Al₂Ga₂AsSb₃ (P3m1, no. 156) by BLYP → DOS within ~0.2 eV of EF 0.045 states/eV per atom
wolframite-type GaTaO4 (P2/c) by r2SCAN meta-GGA → wavenumber of the lowest-lying optical phonon at the Brillouin zone centre (negative if imaginary) 116.0 cm⁻¹, average high-frequency dielectric constant 4.624, zero-frequency electronic refractive index (directional average) 2.150
Hf₃TiTa₄Ge₄ (hafnium titanium tantalum germanide) (I4mm, no. 107) by AM05 (remark: doubtful: it includes the strain energy of another functional's geometry) → E_form -0.57 eV per atom
intermetallic Hf₃Zn₂In (P4/mmm, no. 123) by PET-OMat-S (machine-learned potential) (remark: without LO-TO splitting) → maximum zone-center phonon frequency (no LO-TO splitting) 177 cm⁻¹
Cu₂ZrP₂ (copper zirconium phosphide) (P3̄m1, no. 164), +4.5% uniaxial strain along [0001], other dimensions held by DFT (PBEsol) (remark: without LO-TO splitting) → maximum zone-center phonon frequency (no LO-TO splitting) 326 cm⁻¹
Sc3Ag2 (P-3m1) by r2SCAN meta-GGA → cell volume per atom 22.5 Å³ per atom
KSbS₂ (C2/c, no. 15), +1.5% uniaxial strain along [010] by r2SCAN meta-GGA (remark: without LO-TO splitting) → maximum zone-center phonon frequency (no LO-TO splitting) 336 cm⁻¹
intermetallic TiTaNi (Fmmm, no. 69) by SevenNet-l3i5 (machine-learned potential) → wavenumber of the lowest-lying optical phonon at the Brillouin zone centre (negative if imaginary) 82.84 cm⁻¹
GeCu₂O₄ (C2/c, no. 15), +2.4% uniaxial strain along [100] by mBEEF → maximum local spin moment 0.688 μ_B; vs lab value: unstrained GeCu2O4 (I41/amd): ordered moment 0.89 μB (for Cu, 2 K, neutron powder diffraction)
intermetallic Ir₂RhNi (I4̄m2, no. 119) by PET-OMat-S (machine-learned potential) → Hill shear modulus 143.1 GPa, VRH-averaged elastic modulus E 367.9 GPa, elastic stiffness c11 413.0 GPa, elastic stiffness c12 219.4 GPa, elastic stiffness c13 217.4 GPa, elastic stiffness c33 440.9 GPa
intermetallic TiZnIn₂ (P4/mmm, no. 123) by HSE06 hybrid DFT (remark: doubtful: differences from other cells or methods may come from unequal k-meshes, smearings or other settings) → wavenumber of the lowest-lying optical phonon at the Brillouin zone centre (negative if imaginary) 100.2 cm⁻¹
Cu₂Zn₄AlSi (copper zinc aluminum silicide) (P6̄m2, no. 187), on the lattice of Pt2Zn4AlSi by r2SCAN meta-GGA → calculated band gap 0.00 eV
rock-salt AgBr (Fm-3m) by HSE06 hybrid DFT → calculated band gap 2.05 eV; vs lab value: band gap 2.5 eV (powder, UV-vis diffuse reflectance)
MgCdSi2Sb4 (I-4) by Hartree-Fock → elastic stiffness c44 43.55 GPa, highest zone-center phonon frequency of the computed cell 374.0 cm⁻¹, ν (Hill average) 0.239, longitudinal acoustic velocity (polycrystalline average) 4.646 km s⁻¹, transverse wave speed cT in a polycrystalline solid 2.721 km s⁻¹, Debye temperature ΘD from the average sound velocity 284.1 K
Y₂IrSi (yttrium iridium silicide) (Amm2, no. 38), -1% uniaxial strain along [001] by HSE06 hybrid DFT → calculated band gap 0.00 eV
CdNa₂STe (P3m1, no. 156), +1.12% shear strain between [1-100] and [0001] by DFT-LDA → calculated minimum direct band gap 1.146 eV